First-principles data

[TASK] wurtzite AlAs, -2.4% uniaxial strain along [0001]: calculated minimum direct energy gap = 2.880 eV; vs measured: unstrained AlAs (zincblende, F-43m): smallest direct gap 3.03 eV (300 K, excitonic gap, photoluminescence)
[SCAN0] GaN3Sc2 [Pmmm]: calculated minimum direct energy gap = 2.664 eV
[DD-r2SCANH+SOC] Ba2HfO6Pt [Fm-3m]: calculated minimum direct energy gap = 3.786 eV
[optB88-vdW] Sn2Ge3SiN8 [R3m], +1.5% uniaxial strain along [0001], other dimensions held: calculated minimum direct energy gap = 1.317 eV
[r2SCAN0] Sc5YN6 [P2/m]: calculated minimum direct energy gap = 1.893 eV
[SCAN0] Be3CdTe4 [P-43m]: calculated minimum direct energy gap = 3.432 eV
[DD-r2SCANH] GeSe6SiZn2 [R3], -0.75% uniaxial strain along [0001]: calculated minimum direct energy gap = 1.218 eV
[HSE06+D3(BJ)] AsF4O4Sb3 [P1]: calculated minimum direct energy gap = 4.756 eV, direction-averaged hole mass m_h (harmonic mean) = 1.119 m_0
[r2SCAN] Cd6S3SeTe2 [C2], +2.4% shear strain between [100] and [010]: calculated minimum direct energy gap = 0.966 eV
[LDA] S2SeSr3 [P-3m1]: calculated minimum direct energy gap = 2.475 eV
[PBEsol] As2LuO8Sc [I-4m2], +4.5% shear strain between [001] and [100]: calculated minimum direct energy gap = 3.781 eV
[LDA] Hg2Rb2SnTe4 [C2/m]: calculated minimum direct energy gap = 0.686 eV
[TASK] AgAsCu2S4 [I-42m]: calculated minimum direct energy gap = 0.729 eV
[HISS] AsGaInP [P-4m2], -1.5% uniaxial strain along [001]: calculated minimum direct energy gap = 1.722 eV, energy difference ΔE with respect to the unstrained lattice = 1.401 meV per atom, uniaxial stress (tension positive) = -1.242 GPa
[HSE06] Al4GaN2P3 [I-4m2]: calculated minimum direct energy gap = 0.581 eV
[SCAN+rVV10] 1T-HfSe2: calculated minimum direct energy gap = 1.725 eV; vs measured: smallest direct gap 2.02 eV (1T, reflectivity)
[HSE06] Al2AsSb [P3m1], +1% biaxial strain in the (0001) plane: calculated minimum direct energy gap = 0.886 eV
[ωB97X] O3Sn2 [R-3], +2.4% biaxial strain in the (0001) plane: calculated minimum direct energy gap = 7.751 eV
[DD-r2SCANH] Cs2LiLuCl6 [Fm-3m]: calculated minimum direct energy gap = 8.544 eV
[HSE06] As4CdIn2Si [I-42m]: calculated minimum direct energy gap = 0.931 eV
[HSE06] Mg2PbSnSe4 [Pmm2]: calculated minimum direct energy gap = 1.459 eV
[GW (G0W0@HSE06)] Al2SSe3Tl2 [P3m1], -2% biaxial strain in the (0001) plane: calculated minimum direct energy gap = 1.752 eV
[HISS+SOC] AuBa2P [Fm-3m], +1.5% biaxial strain in the (111) plane: calculated minimum direct energy gap = 1.399 eV
[r2SCAN+D3(BJ)] Mg2PdO4 [Cmmm]: calculated minimum direct energy gap = 1.981 eV
[HSE06] S2SeY2 [Immm], +4.5% shear strain between [010] and [100]: calculated minimum direct energy gap = 3.147 eV
[GW (G0W0@HSE06)] O3Sb2 [P21/c], -3.6% biaxial strain in the (010) plane: calculated minimum direct energy gap = 3.919 eV; vs measured: unstrained O3Sb2 (Pccn): band gap 3.32 eV (powder, UV-Vis diffuse reflectance)
[HSE06] CdCsKO2 [C2/m]: calculated minimum direct energy gap = 2.124 eV, direction-averaged hole mass m_h (harmonic mean) = 2.167 m_0
[PBE0] Al3AsGaSb3 [Amm2], at 1 GPa: calculated minimum direct energy gap = 1.210 eV
[HSE06] Se5Te3W4 [P3m1], +3% uniaxial strain along [1-100], other dimensions held: calculated minimum direct energy gap = 0.631 eV
[HSE06+D3(BJ)] Cl2NbTe2 [C2/m]: calculated minimum direct energy gap = 0.671 eV
[GW (G0W0@r2SCAN)] CuAgGa2S2Se2 [P1]: calculated minimum direct energy gap = 1.331 eV
[r2SCAN+D3(BJ)] Sn2SiS2Se4 [P3m1], at 1 GPa: calculated minimum direct energy gap = 0.982 eV